{"formula": "NbSiC2", "sg": "P63mc", "xc": "DFT-PBE", "average DOS within approximately ±0.2 eV of the Fermi level [states/eV per atom]": 0.443}
{"formula": "wurtzite CdSe", "case": "-0.75% (0001) biaxial strain", "xc": "Stillinger-Weber (force field)", "remark": "without LO-TO splitting", "highest-frequency Γ mode without LO–TO splitting [cm⁻¹]": 262}
{"formula": "BiSe₄Ta", "case": "nanosheet, uniaxial strain of +1% in the sheet plane, transverse to the shortest primitive vector, no Poisson relaxation", "xc": "DFT-PBEsol", "average DOS within approximately ±0.2 eV of the Fermi level [states/eV per atom]": 0.292, "strain-induced change in total energy [meV per atom]": 0.789, "uniaxial stress (tension positive) [N/m]": 0.660}
{"formula": "orthorhombic Li₂PdSe₂", "sg": "Immm, No. 71", "xc": "DFT-PBEsol", "remark": "without LO-TO splitting", "highest-frequency Γ mode without LO–TO splitting [cm⁻¹]": 449}
{"formula": "Al2AsSb", "sg": "P3m1", "xc": "DFT-PBEsol", "elastic Debye temperature θD [K]": 315.9}
{"formula": "LaScO3", "sg": "I4/mcm", "xc": "MACE-MPA-0 (machine-learned potential)", "average volume per atom [Å³ per atom]": 13.4, "experiment": "LaScO3 (Pnma): volume 13.31 Å³/atom (diffraction)"}
{"formula": "LiNi2F6", "sg": "P42nm", "xc": "DFT-r2SCAN", "largest single-site spin moment (m_max) [Bohr magnetons]": 2.080}
{"formula": "MgZnF4", "sg": "Cmmm", "case": "-2.25% biaxial strain in the (001) plane", "xc": "DFT (LDA)", "strain-induced change in total energy [meV per atom]": 6.970}